DFT results

When trigonal PtAuAs2 (P-3m1) is calculated with PET-OMat-S (machine-learned potential), the lowest optical-branch frequency at the BZ center (negative for an imaginary mode) is 18.75 cm^-1.
We ran DFT (PBEsol) on rhombohedral GaB4P5 (R3m) and found that its density of states N(E) averaged over approximately E_F ± 0.2 eV is 0.106 states/eV per atom.
We ran hybrid DFT (HSE06) on hexagonal BN (P-6m2) (under uniaxial strain of +3% in the [1-100] direction, other dimensions fixed) (remark: doubtful) and found that its conduction-band effective mass is 0.71 m_0.
We ran DFT (PBEsol) on hexagonal Fe3AlGe2 (P6/mmm) (ferromagnetic) and found that its heat of formation is -0.23 eV atom⁻¹.
When VRe7 (P4/mmm) (on the lattice of VW7) is calculated with DFT (r2SCAN), the computed electronic band gap is 0.00 eV.
When tetragonal Fe6PtPdMn2 (P4mm) is calculated with MACE-MPA-0 (machine-learned potential), the isotropic shear modulus μ (Hill approximation) is 64.93 GPa, the aggregate Young's modulus Y (VRH) is 168.5 GPa, the elastic stiffness constant C11 is 250.4 GPa, the elastic stiffness constant C12 is 24.06 GPa, the elastic stiffness constant C13 is 132.8 GPa and the elastic stiffness constant C33 is 185.0 GPa.
We ran MACE-MPA-0 (machine-learned potential) on tetragonal Fe5Co2Sn (I4/mmm) (remark: doubtful: it relaxed to a cell whose proportions differ from the given one's by over 8%; without LO-TO splitting) and found that its highest Γ-point phonon frequency is 233 cm^-1.
When cubic Mn2FeSi (F-43m) is calculated with SevenNet-l3i5 (machine-learned potential), the polycrystalline longitudinal elastic wave velocity v_l is 6.596 km/s, the polycrystalline shear wave velocity is 3.045 km/s and the θ_D^el is 457.5 K.
We ran PET-OMat-S (machine-learned potential) on tetragonal ErPdAs2 (P4/nmm) (remark: not the ground state) and found that its bulk modulus B is 92 GPa.
We ran PET-OMat-S (machine-learned potential) on tetragonal Sc5Ta4S (I4/mmm) and found that its bulk modulus B is 79 GPa.
We ran PBEsol+DMFT on CoCu5 (P2/m) and found that its maximum PM-phase persistent d-shell moment is 0.963 μB, its maximum short-time (τ = 0) d-shell moment is 1.602 μB and its quasiparticle mass enhancement factor m*/m_b is 2.376.
We ran DFT (r2SCAN) on cubic Pd6Cu2B (Fm-3m) ((001) in-plane biaxial strain of +3%) and found that its density is 10.21 g/cc, its mean nearest-neighbor separation is 2.201 angstrom, its distance from copper to the closest atom in its first coordination shell is 2.784 angstrom, its d_max from Cu to its first coordination shell is 2.890 angstrom and its lattice strain Δd/d_0 of the (001) planes is -4.519 %.
When AgLiMnAsTe4 (I-4) is calculated with DFT (r2SCAN), the net magnetization is 0.51 μ_B/atom.
We ran DFT (r2SCAN) on trigonal GeC (P3m1) (pressure: 10 GPa) and found that its computed minimum direct band gap is 3.741 eV.
We ran PET-MAD-S 1.6 (machine-learned potential) on tetragonal WGe2 (I4/mmm) and found that its volume per atom is 15.0 Å^3/atom.
We ran HSE06+D3(BJ) on triclinic C10H22MgN4O16P4 (P-1) (pressure: 2 GPa) and found that its computed electronic band gap is 5.66 eV.
When orthorhombic V2MoO8 (Cmm2) is calculated with PET-OMAD-S (machine-learned potential), the volume per atom is 13.0 Å^3/atom. When it is measured, the volume is 13.18 Å³/atom (diffraction).
When tetragonal Sc5OsPd4 (P4/mmm) is calculated with hybrid DFT (HSE06), the volume per atom is 17.6 Å^3/atom.
When rhombohedral CdHg2Zn2S5 (R3m) (pressure: 8 GPa) is calculated with hybrid DFT (HSE06), the conduction-band effective mass is 0.16 m_0.
We ran DFT (r2SCAN) on Na4Si3Ge (Pmm2) (+1% biaxial strain in the (010) plane) and found that its density of states N(E) averaged over approximately E_F ± 0.2 eV is 0.262 states/eV per atom, its strain energy is 1.267 meV/atom and its average in-plane normal stress (+ tensile, − compressive) is 0.852 GPa.
When orthorhombic Pt2CuAl (Cmmm) is calculated with hybrid DFT (HSE06), the density of states N(E) averaged over approximately E_F ± 0.2 eV is 0.213 states/eV per atom, the average v_F is 10.36 10⁵ m/s, the isotropic shear modulus μ (Hill approximation) is 82.46 GPa, the aggregate Young's modulus Y (VRH) is 218.3 GPa, the energy per atom referenced to the P4/mmm structure is 42.32 meV/atom and the VRH Poisson's ratio is 0.324.
When Heusler TiCu2Al is calculated with PBEsol+SOC, the density of states N(E) averaged over approximately E_F ± 0.2 eV is 0.433 states/eV per atom and the average v_F is 4.857 10⁵ m/s.
When wurtzite CdTe (P63mc) (+0.8% biaxial strain in the (10-10) plane) is calculated with bond-order (force field), the strain energy is 0.845 meV/atom and the average in-plane normal stress (+ tensile, − compressive) is 0.481 GPa.
We ran r²SCAN+rVV10 on orthorhombic H4PdO2I2 (Pmna) (pressure: 2.5 GPa) and found that its median optical transition energy is 2.554 eV.